crystal, symmetry, system, lab value, functional, atomic volume [Å³/atom]
rock-salt CdS, -, at 5 GPa, CdS (F-43m) at ambient pressure: volume 24.81 Å³/atom (diffraction), r2SCANh, 19.2
LaY2RhPd2Ge3, Amm2, -, -, DFT (r2SCAN), 19.9